Computed values

| formula | space group | system | experiment | theory | result |
|---|---|---|---|---|---|
| Hf1 N2 Ti2 | Immm, orthorhombic | - | - | r²SCAN, harmonic | lowest Γ-point optical phonon frequency (r2SCAN, negative if imaginary) 153 cm-1; highest zone-centre mode frequency from r²SCAN, neglecting LO–TO splitting 604 cm-1; r2SCAN frequency of the softest cell-doubling mode (imaginary shown as negative) 43 cm-1; largest imaginary phonon frequency (r2SCAN, given as negative, 0 if none) 0 cm-1; max. phonon freq. (r2SCAN) 617 cm-1; r2SCAN phonon frequency averaged over all modes 362 cm-1 |
| Ba2 Ir1 O3 | Immm, orthorhombic | - | - | r²SCAN, harmonic | lowest Γ-point optical phonon frequency (r2SCAN, negative if imaginary) 83 cm-1; highest zone-centre mode frequency from r²SCAN, neglecting LO–TO splitting 695 cm-1; r2SCAN frequency of the softest cell-doubling mode (imaginary shown as negative) 46 cm-1; largest imaginary phonon frequency (r2SCAN, given as negative, 0 if none) 0 cm-1; max. phonon freq. (r2SCAN) 791 cm-1; r2SCAN phonon frequency averaged over all modes 244 cm-1 |
| Tl2MnSnTe4 | I-42m | - | - | r²SCAN+rVV10, harmonic | lowest Γ-point optical phonon frequency (r2SCAN, negative if imaginary) 25 cm-1; highest zone-centre mode frequency from r²SCAN, neglecting LO–TO splitting 203 cm-1; r2SCAN frequency of the softest cell-doubling mode (imaginary shown as negative) 18 cm-1; largest imaginary phonon frequency (r2SCAN, given as negative, 0 if none) 0 cm-1; max. phonon freq. (r2SCAN) 204 cm-1; r2SCAN phonon frequency averaged over all modes 87 cm-1 |
| Ga1 S3 Si1 | P-31m, trigonal | - | - | r²SCAN+rVV10, harmonic | lowest Γ-point optical phonon frequency (r2SCAN, negative if imaginary) 79 cm-1; highest zone-centre mode frequency from r²SCAN, neglecting LO–TO splitting 591 cm-1; r2SCAN frequency of the softest cell-doubling mode (imaginary shown as negative) 20 cm-1; largest imaginary phonon frequency (r2SCAN, given as negative, 0 if none) 0 cm-1; max. phonon freq. (r2SCAN) 596 cm-1; r2SCAN phonon frequency averaged over all modes 261 cm-1 |
| Al1 In1 Mn1 S4 | Pnma, orthorhombic | - | - | harmonic phonons (r²SCAN, with PBEsol+U's Born charges) | lowest Γ-point optical phonon frequency (r2SCAN, negative if imaginary) 51 cm-1; highest zone-centre mode frequency from r²SCAN, neglecting LO–TO splitting 488 cm-1; r2SCAN frequency of the softest cell-doubling mode (imaginary shown as negative) 32 cm-1; largest imaginary phonon frequency (r2SCAN, given as negative, 0 if none) 0 cm-1; max. phonon freq. (r2SCAN) 511 cm-1; r2SCAN phonon frequency averaged over all modes 220 cm-1 |
| Ra2 S4 Zr1 | I4/mmm, tetragonal | - | - | r²SCAN+rVV10, harmonic | lowest Γ-point optical phonon frequency (r2SCAN, negative if imaginary) 51 cm-1; highest zone-centre mode frequency from r²SCAN, neglecting LO–TO splitting 346 cm-1; r2SCAN frequency of the softest cell-doubling mode (imaginary shown as negative) 27 cm-1; largest imaginary phonon frequency (r2SCAN, given as negative, 0 if none) 0 cm-1; max. phonon freq. (r2SCAN) 451 cm-1; r2SCAN phonon frequency averaged over all modes 156 cm-1 |
| Sc2TeS2 | Immm | - | - | r²SCAN, harmonic | lowest Γ-point optical phonon frequency (r2SCAN, negative if imaginary) 55 cm-1; highest zone-centre mode frequency from r²SCAN, neglecting LO–TO splitting 330 cm-1; r2SCAN frequency of the softest cell-doubling mode (imaginary shown as negative) 25 cm-1; largest imaginary phonon frequency (r2SCAN, given as negative, 0 if none) 0 cm-1; max. phonon freq. (r2SCAN) 407 cm-1; r2SCAN phonon frequency averaged over all modes 193 cm-1 |
| CaAl2Si2-type BaMg2As2 | - | - | - | r²SCAN, harmonic | lowest Γ-point optical phonon frequency (r2SCAN, negative if imaginary) 91 cm-1; highest zone-centre mode frequency from r²SCAN, neglecting LO–TO splitting 275 cm-1; r2SCAN frequency of the softest cell-doubling mode (imaginary shown as negative) 55 cm-1; largest imaginary phonon frequency (r2SCAN, given as negative, 0 if none) 0 cm-1; max. phonon freq. (r2SCAN) 304 cm-1; r2SCAN phonon frequency averaged over all modes 165 cm-1 |
| Gd2Zr2O7 (gadolinium zirconate) | Fd-3m, cubic | - | - | harmonic phonons (r²SCAN, with PBEsol's Born charges) | lowest Γ-point optical phonon frequency (r2SCAN, negative if imaginary) 39 cm-1; highest zone-centre mode frequency from r²SCAN, neglecting LO–TO splitting 769 cm-1; r2SCAN frequency of the softest cell-doubling mode (imaginary shown as negative) 40 cm-1; largest imaginary phonon frequency (r2SCAN, given as negative, 0 if none) 0 cm-1; max. phonon freq. (r2SCAN) 779 cm-1; r2SCAN phonon frequency averaged over all modes 317 cm-1 |
| Bi3 Pr1 Se6 | P2_1/m, monoclinic | - | - | r²SCAN+rVV10, harmonic | lowest Γ-point optical phonon frequency (r2SCAN, negative if imaginary) 16 cm-1; highest zone-centre mode frequency from r²SCAN, neglecting LO–TO splitting 195 cm-1; r2SCAN frequency of the softest cell-doubling mode (imaginary shown as negative) 10 cm-1; largest imaginary phonon frequency (r2SCAN, given as negative, 0 if none) 0 cm-1; r2SCAN+rVV10 maximum phonon frequency ω_max 200 cm-1; r2SCAN phonon frequency averaged over all modes 110 cm-1 |
| Mg3 Nd1 | Fm-3m, cubic | - | - | r²SCAN+rVV10, harmonic | lowest Γ-point optical phonon frequency (r2SCAN, negative if imaginary) 174 cm-1; highest zone-centre mode frequency from r²SCAN, neglecting LO–TO splitting 242 cm-1; r2SCAN frequency of the softest cell-doubling mode (imaginary shown as negative) 57 cm-1; largest imaginary phonon frequency (r2SCAN, given as negative, 0 if none) 0 cm-1; max. phonon freq. (r2SCAN) 242 cm-1; r2SCAN phonon frequency averaged over all modes 167 cm-1 |
| Ca2 Ga1 Si3 | Imm2, orthorhombic | - | - | r²SCAN, harmonic | lowest Γ-point optical phonon frequency (r2SCAN, negative if imaginary) 69 cm-1; highest zone-centre mode frequency from r²SCAN, neglecting LO–TO splitting 447 cm-1; r2SCAN frequency of the softest cell-doubling mode (imaginary shown as negative) 47 cm-1; largest imaginary phonon frequency (r2SCAN, given as negative, 0 if none) 0 cm-1; max. phonon freq. (r2SCAN) 448 cm-1; r2SCAN phonon frequency averaged over all modes 211 cm-1 |
| Ba4 In6 O13 | Iba2, orthorhombic | - | - | r²SCAN, harmonic | lowest Γ-point optical phonon frequency (r2SCAN, negative if imaginary) 53 cm-1; highest zone-centre mode frequency from r²SCAN, neglecting LO–TO splitting 730 cm-1; r2SCAN frequency of the softest cell-doubling mode (imaginary shown as negative) 35 cm-1; largest imaginary phonon frequency (r2SCAN, given as negative, 0 if none) 0 cm-1; max. phonon freq. (r2SCAN) 731 cm-1; r2SCAN phonon frequency averaged over all modes 265 cm-1 |
| corundum-type Mg4Ta2O9 | P-3c1, trigonal | element: Mg | highest zone-centre phonon = 823 cm⁻¹ (powder, 84 K, Raman scattering) | r²SCAN, harmonic | lowest Γ-point optical phonon frequency (r2SCAN, negative if imaginary) 77 cm-1; highest zone-centre mode frequency from r²SCAN, neglecting LO–TO splitting 818 cm-1; r2SCAN frequency of the softest cell-doubling mode (imaginary shown as negative) 41 cm-1; largest imaginary phonon frequency (r2SCAN, given as negative, 0 if none) 0 cm-1; max. phonon freq. (r2SCAN) 818 cm-1; r2SCAN phonon frequency averaged over all modes 391 cm-1 |
| TiV2O7 | Pa-3 | - | - | r²SCAN, harmonic | lowest Γ-point optical phonon frequency (r2SCAN, negative if imaginary) 67 cm-1; highest zone-centre mode frequency from r²SCAN, neglecting LO–TO splitting 1049 cm-1; r2SCAN frequency of the softest cell-doubling mode (imaginary shown as negative) 1 cm-1; largest imaginary phonon frequency (r2SCAN, given as negative, 0 if none) 0 cm-1; max. phonon freq. (r2SCAN) 1050 cm-1; r2SCAN phonon frequency averaged over all modes 395 cm-1 |
| Li2CaSiO4 (lithium calcium orthosilicate) | I-42m, tetragonal | - | - | r²SCAN+rVV10, harmonic | lowest Γ-point optical phonon frequency (r2SCAN, negative if imaginary) 205 cm-1; highest zone-centre mode frequency from r²SCAN, neglecting LO–TO splitting 892 cm-1; r2SCAN frequency of the softest cell-doubling mode (imaginary shown as negative) 115 cm-1; largest imaginary phonon frequency (r2SCAN, given as negative, 0 if none) 0 cm-1; max. phonon freq. (r2SCAN) 1006 cm-1; r2SCAN phonon frequency averaged over all modes 451 cm-1 |